{"formula": "Ta3O4 (tantalum oxide)", "sg": "P-31m, no. 162", "xc": "DFT-r2SCAN", "heat of formation [eV atom⁻¹]": -2.29}
{"formula": "Ba14Er5NbO24 (barium erbium niobium oxide)", "sg": "R-3, no. 148", "xc": "DFT-HSE06", "heat of formation [eV atom⁻¹]": -2.96}
{"formula": "Li2CaGe (lithium calcium germanide)", "sg": "Fm-3m, no. 225", "xc": "DFT-r2SCAN", "heat of formation [eV atom⁻¹]": -0.49}
{"formula": "BeSiO3", "sg": "Aem2, no. 39", "xc": "DFT-HSE06", "heat of formation [eV atom⁻¹]": -2.88}
{"formula": "CaBiO2Br", "sg": "P21/m", "xc": "r2SCAN+rVV10", "heat of formation [eV atom⁻¹]": -2.16}
{"formula": "ThNF", "sg": "F-43m, no. 216", "xc": "DFT-HSE06", "heat of formation [eV atom⁻¹]": -2.87}
{"formula": "Bi4As2Te3", "sg": "P-3m1", "xc": "r2SCAN+rVV10", "heat of formation [eV atom⁻¹]": -0.14}
{"formula": "AgNO", "sg": "C2/m", "xc": "r2SCAN+rVV10", "heat of formation [eV atom⁻¹]": 0.08, "measured": "Ag2N2O2 (phase not stated): formation enthalpy 85.81 kJ/mol"}
{"formula": "CdAs2P2", "sg": "P2_1/c, no. 14", "xc": "DFT-r2SCAN", "heat of formation [eV atom⁻¹]": -0.07}
{"formula": "NaLa3ZnO6 (sodium lanthanum zinc oxide)", "sg": "R-3c, no. 167", "xc": "r2SCANh", "heat of formation [eV atom⁻¹]": -3.04}
{"formula": "AgTaMo2S6 (silver tantalum molybdenum sulfide)", "sg": "Cm, no. 8", "xc": "DFT-HSE06", "heat of formation [eV atom⁻¹]": -0.95}
{"formula": "MoClF2", "sg": "Imma", "xc": "DFT-r2SCAN", "heat of formation [eV atom⁻¹]": -2.07}
{"formula": "LiMnTe2 (lithium manganese telluride)", "sg": "I-42d, no. 122", "xc": "DFT-r2SCAN", "heat of formation [eV atom⁻¹]": -0.61}
{"formula": "defect chalcopyrite CdGa2Se4", "sg": "I-4", "xc": "DFT-PBE", "heat of formation [eV atom⁻¹]": -0.63}
{"formula": "L12 YPt3", "sg": "Pm-3m", "xc": "DFT-PBE", "heat of formation [eV atom⁻¹]": -0.99, "measured": "formation enthalpy -347.6 kJ/mol (direct synthesis calorimetry)"}
{"formula": "Cs2BaS2", "sg": "Ibam", "xc": "DFT-r2SCAN", "heat of formation [eV atom⁻¹]": -1.59}
{"formula": "Fe2SiN3", "sg": "Cmc2_1, no. 36", "xc": "DFT-r2SCAN", "heat of formation [eV atom⁻¹]": -0.52}
{"formula": "LiPb2FeO4 (lithium lead iron oxide)", "sg": "C2, no. 5", "xc": "r2SCAN+U", "heat of formation [eV atom⁻¹]": -1.43}
{"formula": "Rb2PdAu2(CN)4", "sg": "P-1, no. 2", "xc": "r2SCANh", "heat of formation [eV atom⁻¹]": -0.01}
{"formula": "NaSr3TaAs4 (sodium strontium tantalum arsenide)", "sg": "R3m, no. 160", "xc": "DFT-PBE", "heat of formation [eV atom⁻¹]": -0.79}
{"formula": "BaRuO3 (barium ruthenium oxide)", "sg": "P6_3/mmc, no. 194", "xc": "DFT-r2SCAN", "heat of formation [eV atom⁻¹]": -2.02}
{"formula": "CoVO3 (cobalt vanadium oxide)", "sg": "R-3, no. 148", "xc": "r2SCAN+rVV10", "heat of formation [eV atom⁻¹]": -2.10}
{"formula": "Y3Au3Sb4 (yttrium gold antimonide)", "sg": "I-43d, no. 220", "xc": "DFT-r2SCAN", "heat of formation [eV atom⁻¹]": -0.93}
{"formula": "Ta4GeAs3", "sg": "P-6m2, no. 187", "xc": "DFT-r2SCAN", "heat of formation [eV atom⁻¹]": -0.46}